When Zr2NbH2 (I4/mmm, No. 139) is calculated with anisotropic Eliashberg theory in PBEsol, the critical temperature within the anisotropic Migdal–Eliashberg formalism is 6.7 K.
When K3AsO3 (P2_13, No. 198) is calculated with HSE06 hybrid DFT, the computed energy band gap is 4.8 eV.
When PbTe (P6_3/mmc, No. 194) (temperature: 600, bands: hse06, doping: 20) is calculated with Boltzmann transport at a constant relaxation time (r2SCAN's bands fitted to HSE06's, with spin-orbit coupling), the n-type Seebeck coefficient S (CRTA, n = 10²⁰ cm⁻³, T = 600 K) is -74 uV/K, the transport effective mass of electrons for n = 10²⁰ cm⁻³ at 600 K is 0.14 mₑ, the complexity factor (n-type, 10²⁰ carriers/cm³, 600 K) is 2.9, the power factor S²σ at optimal electron doping at 600 K for a relaxation time of 10 fs is 11.2 μW/(cm K²), the n-type PF_max (best axis, 600 K, τ = 10 fs) is 19.4 μW/(cm K²) and the best-to-worst-axis S²σ ratio at 600 K, at the electron concentration that maximises the best-axis S²σ is 2.6.
When Ac2BiI (R-3m, No. 166) is calculated with r2SCAN meta-GGA, the magnetic moment per atom is 0.0 μB per atom.
We ran a calculation of effective masses (r2SCAN on HSE06+D3's structure, without spin-orbit coupling) on CaSnI4 (Pmm2, No. 25) and found that its direction-averaged hole mass is 0.54 mₑ, its electron DOS mass is 1.10 mₑ, its electron effective mass in the lightest direction is 0.09 mₑ, its m*e along the heaviest axis is 23.58 mₑ, its energy separation to the next conduction band at the CBM is 1.35 eV and its hole density-of-states effective mass is 0.86 mₑ.
When Dy5ZrS8 (Immm) is calculated with GGA-PBEsol, the mean atomic volume is 22 Å3/atom.
When Lu5PtTe4 (I4/m, No. 87) is calculated with r2SCAN+rVV10, the fraction of incident solar radiation absorbed by a flat surface is 63 %.
When LuMn2Al (I4/mmm, No. 139) is calculated with r2SCAN meta-GGA, the maximum on-site magnetic moment is 3.77 Bohr magnetons, the magnetic polarization J is 0.00 T, the unsigned degree of spin polarisation at EF is 0.0 % and the magnetic energy difference ΔE = E_other − EFM (lowest-energy other order) is -94.1 meV per magnetic atom.
When ScGeH (Cmcm, No. 63) is calculated with isotropic Eliashberg theory in r2SCAN, the r2SCAN-based critical temperature within the isotropic Migdal–Eliashberg formalism is 0.5 K.
When Sr2GeSe4 (P2_1, No. 4) is calculated with r2SCAN+rVV10, the computed energy band gap is 2.1 eV. Measurements on Sr2GeSe4 (Ama2) find a band gap of 2.0 eV (optical).
We ran r2SCAN+D4 on BPS4 (I222) and found that its lowest zone-center optical phonon frequency is 79 cm^-1 and its wavenumber of the highest vibrational mode at the Brillouin zone center with TO–LO splitting is 750 cm^-1.
We ran r2SCAN+rVV10 on NaSnI3 (Imm2) (remark: or more) and found that its m*e along the heaviest axis is 50 mₑ.
When Zn4InGaO7 (P63/mmc) is calculated with r2SCAN+rVV10 with independent particles and HSE06's gap, where absorption reaches 1 per μm, the optical absorption edge taken at α = 1 μm⁻¹ is 2.87 eV.
We ran r2SCAN+rVV10 on Y2C2HBr (Cm) and found that its formation energy is -0.9 eV per atom.
When NaRu2P2 (I4/mmm, No. 139) is calculated with r2SCAN meta-GGA, the D_calc is 6.15 g/cc, the energy relative to competing phases is -39 meV per atom, the atomization energy per atom is 4.79 eV per atom and the electronic density of states at the Fermi level N(EF) is 0.47 per eV per atom.
We ran DD-RSH-CAM with spin-orbit coupling on ZnCN2 (I-4m2, No. 119) and found that its computed energy band gap is 5.7 eV. As measured, ZnCN2 (I-42d) has a band gap of 4.32 eV (indirect gap).
When ScRu3C (Pm-3m, No. 221) is calculated with r2SCAN meta-GGA, the width of the hyperbolic energy window is 0.00 eV, the CIELAB chroma is 7, the L* value is 75, the CIELAB red–green component is 0.00, the CIELAB b* is -7 and the minimum plasma frequency over polarization directions is 4.36 eV.
We ran HSE06 hybrid DFT on YZnAsO (R-3m) and found that its computed Eg^dir is 1.55 eV. In experiments on YZnAsO (P4/nmm), the band gap is 1.9 eV (optical).
When LiAlS4 (P21/c) (compare: mixture) is calculated with PBEsol against the same mixture, the E(compound) − E(competing-phase mixture) in PBEsol is 45 meV per atom.
We ran r2SCAN meta-GGA on NaNiH3 (Pm-3m) and found that its formation energy is -0.2 eV per atom.
We ran r2SCAN meta-GGA on Sr2Ge (Fm-3m, No. 225) and found that its formation energy is -0.6 eV per atom.
When ZnGeAs2 (Pna2_1, No. 33) is calculated with r2SCAN+rVV10, the magnetic moment per atom is 0.0 μB per atom.
When LiSnBr3 (P6_3, No. 173) is calculated with r2SCAN+rVV10, the computed energy band gap is 2.6 eV.
When Mg2Al2Se5 (P-3m1, No. 164) is calculated with DD-RSH-CAM with spin-orbit coupling, the computed bandgap difference (lowest direct − fundamental, DD-RSH-CAM) is 0.00 eV.
We ran r2SCAN meta-GGA on RaPdF6 (R-3, No. 148) and found that its formation energy is -2.6 eV per atom.
When Ti2Au2Cd5 (I4/mmm, No. 139) is calculated with GGA-PBE, the D_calc is 9.66 g/cc, the energy relative to competing phases is 4 meV per atom, the atomization energy per atom is 2.46 eV per atom and the electronic density of states at the Fermi level N(EF) is 0.36 per eV per atom.
We ran r2SCAN meta-GGA on Rb2SrGeO4 (Pc, No. 7) and found that its magnetic moment per atom is 0.0 μB per atom.
When AlH3 (R-3c) is calculated with r2SCAN meta-GGA, the magnetic moment per atom is 0.0 μB per atom.
We ran r2SCAN meta-GGA on CsIr2P2 (I4/mmm, No. 139) and found that its mean atomic volume is 22 Å3/atom.
When ordered Sr0.5Ca0.5AlGe (P-6m2, No. 187) is calculated with GGA-PBEsol, the magnetic moment per atom is 0.0 μB per atom.
When Li2PtZn (F-43m) is calculated with GGA-PBEsol, the resistivity of a square wire of width 8 nm at 300 K is 23.8 micro-ohm cm.
We ran r2SCAN+D4 on Mo2TeO8 (P-3m1) and found that its formation energy is -1.7 eV per atom.